1. ordered Ge0.25Si0.75O2 in Cmmm, No. 65, substitutional B impurity at the Si site (site 2 of 2), 1 in 6: DFT-LDA calculated widest gap near the Fermi level 3.397 eV, calculated gap between filled and empty levels 0.000 eV
2. ordered Ge1.5Si1.5N4 in P-6, No. 174, substitutional O impurity at the N site (next to 3 Ge), 1 in 16: LAK calculated widest gap near the Fermi level 3.171 eV, calculated gap between filled and empty levels 0.000 eV
3. PbCdSSe in R3m, neutral Pb vacancy, 28-atom cell: HSE06 hybrid DFT calculated widest gap near the Fermi level 1.712 eV, calculated gap between filled and empty levels 0.082 eV, largest spin moment on one atom 0.346 μB
4. InF3 in R-3c: PBEsol0 calculated widest gap near the Fermi level 7.065 eV, calculated gap between filled and empty levels 7.065 eV; vs measured: band gap 8.2 eV
5. In4GaAlN6 in P3m1, No. 156, neutral interstitial Al, 36-atom cell: RPBE calculated widest gap near the Fermi level 0.581 eV, calculated gap between filled and empty levels 0.000 eV
6. ordered Ge0.4Si0.6 in R3m, No. 160, neutral antisite Si on the Ge sublattice (site 1 of 4), 40-atom cell: DFT-LDA (remark: doubtful: the k-points may have missed a band edge, or a crossing of bands) calculated widest gap near the Fermi level 0.576 eV, calculated gap between filled and empty levels 0.576 eV
7. GeSe2 in Fdd2, No. 43, substitutional Sb impurity at the Ge site (site 1 of 2), 16.7% Sb: PBE0 (remark: doubtful) calculated widest gap near the Fermi level 1.548 eV; vs measured: undoped GeSe2 (amorphous): optical gap 2.2 eV (optical absorption)
8. Cs2PbO3 in Cmcm, No. 63: HSE06@PBE calculated widest gap near the Fermi level 2.968 eV, calculated gap between filled and empty levels 2.968 eV
9. ordered Si0.5Ge0.5 in C2/m, No. 12: rVV10 calculated widest gap near the Fermi level 0.496 eV, calculated gap between filled and empty levels 0.496 eV; vs measured: Si0.5Ge0.5 (alloy, amorphous): optical gap 1.45 eV (film, hydrogenated a-Si,Ge:H, about 50 at.% Ge, glow discharge, Tauc plot)
10. K2NaCl3 in P-3m1, No. 164, neutral interstitial K, under -1.2% of biaxial strain in the (0001) plane ({111} on the underlying cubic axes), 24-atom cell: DFT-LDA calculated widest gap near the Fermi level 4.670 eV, calculated gap between filled and empty levels 0.000 eV
11. Mg2Zn4S3Te3 in P3m1, No. 156: PBEsol+D3 calculated widest gap near the Fermi level 0.802 eV, calculated gap between filled and empty levels 0.802 eV
12. Sn3N4 in P31c: PBE0 calculated widest gap near the Fermi level 2.027 eV, calculated gap between filled and empty levels 2.027 eV; vs measured: Sn3N4 (γ, spinel, Fd-3m): band gap 1.6 eV (direct, approximate)
13. WO2, sheet: HSE06 hybrid DFT calculated widest gap near the Fermi level 1.982 eV, calculated gap between filled and empty levels 1.982 eV
14. cubic perovskite KNiF3, substitutional O impurity at the F site, 16.7% O: HSE06 hybrid DFT (remark: not the ground state; doubtful) calculated widest gap near the Fermi level 1.928 eV; vs measured: undoped KNiF3 (cubic perovskite, Pm-3m): band gap 6.2 eV (approximate value)
15. wurtzite AlN in P63mc, No. 186, substitutional In impurity at the Al site, 1 in 24: DFT-LDA calculated widest gap near the Fermi level 3.841 eV, calculated gap between filled and empty levels 3.841 eV; vs measured: undoped AlN (P63mc): band gap 6.1 eV
16. ordered Ga0.5Al0.5P0.5Sb0.5 in Cm, No. 8, neutral antisite Al on the Ga sublattice, under -1.5% of biaxial strain in the (10-10) plane (on the ordered crystal's own axes), 36-atom cell: r2SCAN meta-GGA calculated widest gap near the Fermi level 0.553 eV, calculated gap between filled and empty levels 0.553 eV
17. H4CoO2Cl2 in C2/m, No. 12, substitutional Te impurity at the Cl site, 25% Te: HSE06 hybrid DFT (remark: doubtful) calculated widest gap near the Fermi level 1.347 eV
18. ordered In0.25Ga0.75Te in P3m1, No. 156: HSE06 hybrid DFT calculated widest gap near the Fermi level 0.807 eV, calculated gap between filled and empty levels 0.807 eV
19. ordered GaSe0.75S0.25 in Pm, No. 6: DFT-LDA calculated widest gap near the Fermi level 0.838 eV, calculated gap between filled and empty levels 0.838 eV
20. KMgScN2 in P-4m2, No. 115, neutral Mg vacancy, 40-atom cell: optB88-vdW calculated widest gap near the Fermi level 1.315 eV, calculated gap between filled and empty levels 0.000 eV
21. ordered SrHf0.5Zr0.5O3 in I4/m, No. 87: rev-vdW-DF2 calculated widest gap near the Fermi level 3.829 eV, calculated gap between filled and empty levels 3.829 eV
22. ordered Sn0.25Ge0.25Si0.5O2 in Imm2, No. 44, neutral interstitial H, 36-atom cell: DFT (PBEsol) calculated widest gap near the Fermi level 2.474 eV, calculated gap between filled and empty levels 0.000 eV
23. cubic GaAs, neutral As vacancy, 32-atom cell: DFT (PBEsol) calculated widest gap near the Fermi level 0.424 eV, calculated gap between filled and empty levels 0.000 eV; vs measured: undoped GaAs (F-43m): band gap 1.43 eV (bulk)
24. Pb4SnSe3Te2 in Cm, No. 8: BLYP calculated widest gap near the Fermi level 0.505 eV, calculated gap between filled and empty levels 0.505 eV
25. Si5P6O25 in R-3, No. 148, neutral O vacancy (site 3 of 5), 36-atom cell: PW91 calculated widest gap near the Fermi level 5.619 eV, calculated gap between filled and empty levels 5.619 eV
26. alpha-Si3N4 in P31c, No. 159, substitutional Ga impurity at the Si site (site 2 of 2), 1 in 12: WC calculated widest gap near the Fermi level 4.452 eV, calculated gap between filled and empty levels 0.000 eV; vs measured: undoped Si3N4 (P31c): optical gap 5.6 eV (powder, diffuse reflectance edge)
27. Ga4TeSSe2 in P3m1, I substituting for S, 1 in 4: revPBE+D3 calculated widest gap near the Fermi level 0.511 eV, calculated gap between filled and empty levels 0.000 eV
28. ordered In0.6Al0.4As0.2P0.8 in P1, No. 1: DFT-LDA calculated widest gap near the Fermi level 0.862 eV, calculated gap between filled and empty levels 0.862 eV
29. YSeH in P-6m2, No. 187: r²SCAN+rVV10 calculated widest gap near the Fermi level 2.042 eV, calculated gap between filled and empty levels 2.042 eV
30. Mg3GaAlO6 in R3m, No. 160: HSE03 calculated widest gap near the Fermi level 4.569 eV, calculated gap between filled and empty levels 4.569 eV
31. ordered Sn0.2Si0.8C in R3m, No. 160, neutral Si vacancy (site 2 of 4), 40-atom cell: DFT-LDA calculated widest gap near the Fermi level 0.516 eV, calculated gap between filled and empty levels 0.000 eV
32. CoSbS in P213, No. 198: B3LYP calculated widest gap near the Fermi level 2.009 eV, calculated gap between filled and empty levels 2.009 eV; vs measured: CoSbS (pararammelsbergite type, Pbca): band gap 0.5 eV (thermal gap, from data above 600 K, resistivity vs temperature)